- rutile titanium(IV) oxide (P42/mnm, no. 136): GGA-PBE computed band gap 1.89 eV; vs observed: band gap 3.0 eV (rutile)
- lanthanum yttriate (P3m1, no. 156), -3.6% biaxial strain in the (11-20) plane: CHGNet 0.3.0+D3(BJ) (machine-learned potential) energy relative to the unstrained cell 15.62 meV/atom, mean in-plane stress, positive in tension -4.943 GPa
- ZrCoGe2Si2 (R3m, no. 160): PW91 energy of formation -0.30 eV/atom
- SrAl2HfO6 (Imm2, no. 44), -3% uniaxial strain along [100]: GGA-PBE energy relative to the unstrained cell 8.120 meV/atom, uniaxial stress, positive in tension -8.096 GPa
- Al2SeS (P-6m2): HSE06@PBE computed band gap 2.02 eV
- Hf3SiO8 (P2/m, no. 10), at 3 GPa: LDA computed band gap 2.81 eV
- SnTiReTe6 (Cm): PET-OMat-S (machine-learned potential) bulk modulus 20 GPa
- LaNiGa2 (Cmmm, no. 65), +2.25% biaxial strain in the (001) plane: GGA-PBE density of states within about 0.2 eV of the Fermi level 0.671 states/eV per atom
- HfZr2N3 (P-3m1, no. 164): PET-OMat-S (machine-learned potential) lowest optical phonon at the zone centre (negative if imaginary) 67.69 cm⁻¹
- Sn3GeO8 (C2/m), +2% biaxial strain in the (001) plane: GGA-PBEsol mean electron mass 0.16 m_e
- Mg2SnPBr3 (P4/mmm): LDA density of states within about 0.2 eV of the Fermi level 0.147 states/eV per atom
- SbSe3 (P4/mmm, no. 123): GGA-PBE volume 25.6 Å³/atom
- ordered W0.5Mo0.5Se2 (P-3m1, no. 164), -1.5% biaxial strain in the (0001) plane: rev-vdW-DF2 lattice constant a 3.253 Å, lattice constant c 26.30 Å, density 8.208 g/cm³, mean distance to the nearest neighbour 2.534 Å, shortest distance from Se to its first shell of neighbours 2.530 Å, longest distance from Se to its first shell of neighbours 2.537 Å
- GaAlO3 (R3c, no. 161): GGA-PBEsol lattice constant a 4.890 Å, lattice constant c 13.20 Å, density 5.273 g/cm³, mean distance to the nearest neighbour 1.885 Å, shortest distance from Ga to its first shell of neighbours 1.916 Å, longest distance from Ga to its first shell of neighbours 2.095 Å
- CoNiGeSi (Pm), +2% uniaxial strain along [001]: MACE-MPA-0 (machine-learned potential) volume 12.7 Å³/atom
- LaIr3 (R-3m), -0.8% biaxial strain in the (0001) plane: GGA-PBEsol volume 17.9 Å³/atom
- Pb2YTaS6 (C2/m, no. 12): SevenNet-l3i5 (machine-learned potential) shear modulus (Hill average) 19.51 GPa, Young's modulus (Hill average) 53.08 GPa, Poisson's ratio (Hill average) 0.360, longitudinal speed of sound in a polycrystal 3.898 km/s, transverse speed of sound in a polycrystal 1.821 km/s, elastic Debye temperature 209.5 K
- Co3PdPt3 (R3, no. 146): GGA-PBEsol net moment 0.98 μB/atom
- VS2, sheet, on the lattice of VSe2: GGA-PBE electron affinity 5.63 eV
- HfMoTi2O8 (Cmm2, no. 35): PET-OMat-S (machine-learned potential) volume 11.5 Å³/atom
- InSn (Cmme, no. 67): r²SCAN volume 27.0 Å³/atom
- aluminium nitride (P63/mmc, no. 194), +1.5% uniaxial strain along [11-20]: PBEsol+D3 (remark: without LO-TO splitting) top optical phonon 792 cm-1; vs observed: AlN (F-43m): highest zone-centre phonon 646 cm⁻¹ (film, infrared spectroscopic ellipsometry)
- CsMnI3 (P63/mmc): GGA-PBE largest spin moment on one atom 4.225 μB; vs observed: ordered moment 3.7 μB (powder, for Mn, neutron diffraction)
- Mg4CdO5 (I4/mmm): SevenNet-l3i5 (machine-learned potential) shear modulus (Hill average) 79.18 GPa, Young's modulus (Hill average) 202.1 GPa, elastic constant C11 269.4 GPa, elastic constant C12 83.40 GPa, elastic constant C13 101.4 GPa, elastic constant C33 243.7 GPa